First-principles data

aluminium oxyfluoride (Pmmn, orthorhombic) | r²SCAN | volume: 10.1 Å³/atom
MoCoB (Pnma, orthorhombic) | r²SCAN | volume: 10.1 Å³/atom [experimental value: volume = 10.39 Å³/atom (diffraction)]
CdZn4S5 (P3m1, trigonal) | r²SCAN | volume: 20.7 Å³/atom
calcium tungsten oxide (I41/a, tetragonal) | r²SCAN | volume: 13.0 Å³/atom [experimental value: volume = 13.02 Å³/atom (298 K, diffraction)]
CuCdGaS3 (Cm, monoclinic) | r²SCAN | volume: 20.7 Å³/atom
InAl3Sb4 (P-43m, cubic) | r2SCAN+rVV10 | volume: 30.4 Å³/atom
cubic perovskite BaNbO3 (Pm-3m) | r²SCAN | volume: 13.8 Å³/atom [experimental value: volume = 13.18 Å³/atom (diffraction)]
GaPO4 (C2221) | r²SCAN | volume: 14.0 Å³/atom [experimental value: volume = 13.89 Å³/atom (diffraction)]
ZrMoP (P-62m) | r²SCAN | volume: 16.0 Å³/atom
Bi4Ta2O11 (P-1, triclinic) | r²SCAN | volume: 14.6 Å³/atom
Sr3Al2P4 (C2/c, monoclinic) | r2SCAN+rVV10 | volume: 24.7 Å³/atom
Zr7N8 (P-1) | r²SCAN | volume: 12.7 Å³/atom